Computed values

Task: estimate the PBE result for Hf₂TiN₃ [P3̄m1, #164].
Answer: lattice parameter a 3.152 Å, unit-cell parameter c 15.36 Å, ρ_calc 11.23 g/cm^3 and mean nearest-neighbour (NN) spacing 2.216 Å

Q: What does PBE+D3(BJ) give for InAlS₃ [Cm, #8]?
A: The lattice parameter a is 6.302 Å, the lattice constant b is 3.675 Å, the unit-cell parameter c is 8.937 Å, the ρ_calc is 3.818 g/cm^3, the mean nearest-neighbour (NN) spacing is 2.392 Å and the ∠(a, c) of the conventional cell is 90.72 deg.

Task: estimate the PBE+D3(BJ) result for bulk Janus 3R-MoSSe.
Answer: lattice parameter a 3.215 Å, unit-cell parameter c 18.37 Å, ρ_calc 6.271 g/cm^3 and mean nearest-neighbour (NN) spacing 2.443 Å

Task: estimate the PBE+U result for Li₂Co₃VO₈ [R3̄m, #166].
Answer: lattice parameter a 5.759 Å and unit-cell parameter c 13.85 Å

Q: What does PBE give for TiPdGe [P6̄2m, #189]?
A: The lattice parameter a is 6.650 Å, the unit-cell parameter c is 3.726 Å, the ρ_calc is 7.923 g/cm^3, the mean nearest-neighbour (NN) spacing is 2.583 Å, the minimum distance from Pd to its nearest neighbors is 2.498 Å and the longest Pd–neighbour distance in the first coordination sphere is 2.540 Å.
When it is measured, a = 6.603, c = 3.7 Å (X-ray diffraction).

Q: What does PBE give for Sr₂CoWS₆ [Fm3̄m, #225] (under 8 GPa)?
A: The lattice parameter a is 9.137 Å, the ρ_calc is 5.315 g/cm^3, the mean nearest-neighbour (NN) spacing is 2.444 Å, the minimum distance from S to its nearest neighbors is 2.234 Å, the longest S–neighbour distance in the first coordination sphere is 2.334 Å and the volume change is -8.531 %.

Task: estimate the PBE result for Os₂CdZn₄Ga [R3̄m, #166].
Answer: lattice parameter a 4.382 Å, unit-cell parameter c 21.56 Å, ρ_calc 11.45 g/cm^3 and mean nearest-neighbour (NN) spacing 2.649 Å

Q: What does rev-vdW-DF2 give for Sc2Ge2Te5 [P-3m1] (+4.5% biaxial strain in the (0001) plane)?
A: The lattice parameter a is 4.356 Å, the unit-cell parameter c is 16.49 Å, the ρ_calc is 5.352 g/cm^3, the mean nearest-neighbour (NN) spacing is 2.961 Å, the minimum distance from Te to its nearest neighbors is 2.879 Å and the longest Te–neighbour distance in the first coordination sphere is 3.114 Å.

Task: estimate the PBE result for TaMoRhCo [Pmmm, #47] (under 7.5 GPa).
Answer: lattice parameter a 3.787 Å, lattice constant b 3.832 Å, unit-cell parameter c 3.876 Å, ρ_calc 12.96 g/cm^3 and mean nearest-neighbour (NN) spacing 2.694 Å

Q: What does PBE+D3(BJ) give for tellurium-I (+1.6% axial strain in the [112̄0] direction)?
A: The lattice parameter a is 4.314 Å, the unit-cell parameter c is 5.947 Å, the ρ_calc is 6.567 g/cm^3, the mean nearest-neighbour (NN) spacing is 2.913 Å, the minimum distance from Te to its nearest neighbors is 2.913 Å and the longest Te–neighbour distance in the first coordination sphere is 2.917 Å.
In the lab, unstrained Te (A8, P3121) shows a = 4.45, c = 5.88 Å. In the lab, unstrained Te (trigonal, P3121) shows a density of 6.2316 g/cm³ (300 K, X-ray density).

Task: estimate the PBE result for Co₃NiSi₈ [R3̄m, #166] (-1% axial strain in the [11̄00] direction).
Answer: lattice parameter a 3.769 Å, unit-cell parameter c 37.34 Å, ρ_calc 4.954 g/cm^3, mean nearest-neighbour (NN) spacing 2.300 Å, minimum distance from Co to its nearest neighbors 2.281 Å and longest Co–neighbour distance in the first coordination sphere 2.339 Å

Task: estimate the PBE+U result for Fe₃TlO₄ [I4/m, #87].
Answer: lattice parameter a 6.836 Å and unit-cell parameter c 9.651 Å